{"formula": "LaGa3", "sg": "Pm-3m", "xc": "MACE-MPA-0 (machine-learned potential)", "lowest zone-centre optic mode frequency (negative when imaginary) [1/cm]": 18.79}
{"formula": "hafnium titanate", "sg": "I4₁/amd, no. 141", "case": "using the HfSiO₄ cell parameters", "xc": "DFT (PBEsol)", "lowest zone-centre optic mode frequency (negative when imaginary) [1/cm]": -135.1, "average ε∞": 5.005, "zero-frequency electronic refractive index (directional average)": 2.237, "birefringence Δn (ne − no)": 0.179, "observed": "HfTiO4 (orthorhombic, Pbcn): refractive index = 2.2 (film, at 550 nm, annealed, XPS Hf:Ti 0.38:0.62)"}
{"formula": "silica", "sg": "I4₁/amd, no. 141", "xc": "DFT (PBEsol)", "lowest zone-centre optic mode frequency (negative when imaginary) [1/cm]": 339.5, "average ε∞": 3.256, "zero-frequency electronic refractive index (directional average)": 1.804, "birefringence Δn (ne − no)": 0.018, "observed": "SiO2 (phase not stated): electronic permittivity = 2.3 (from n squared); SiO2 (quartz (amethyst), P3121): size of the birefringence = 0.009 (single crystal); SiO2 (quartz): refractive index = 1.544 (at 589 nm, single tabulated index)"}
{"formula": "GaAlP₂", "sg": "P4̄m2, no. 115", "xc": "DFT-LDA", "lowest zone-centre optic mode frequency (negative when imaginary) [1/cm]": 118.5, "average ε∞": 9.459}
{"formula": "MgSiP2", "sg": "Pna21", "case": "on the lattice of MgSiAs2", "xc": "DFT (PBEsol)", "lowest zone-centre optic mode frequency (negative when imaginary) [1/cm]": 100.3, "average ε∞": 9.039, "zero-frequency electronic refractive index (directional average)": 3.006, "observed": "unstrained MgSiP2 (I-42d): electronic permittivity = 7.622 (single crystal, along c, ellipsometry)"}
{"formula": "NiMo", "sg": "P6̄m2, no. 187", "xc": "SevenNet-0 (machine-learned potential)", "lowest zone-centre optic mode frequency (negative when imaginary) [1/cm]": 114.8}
{"formula": "cubic indium nitride", "case": "-2.4% (001) biaxial strain", "xc": "PBE+D3(BJ)", "lowest zone-centre optic mode frequency (negative when imaginary) [1/cm]": 453.4}
{"formula": "SrPbPBr", "case": "2D sheet", "xc": "PET-OMat-S (machine-learned potential)", "lowest zone-centre optic mode frequency (negative when imaginary) [1/cm]": 55.66}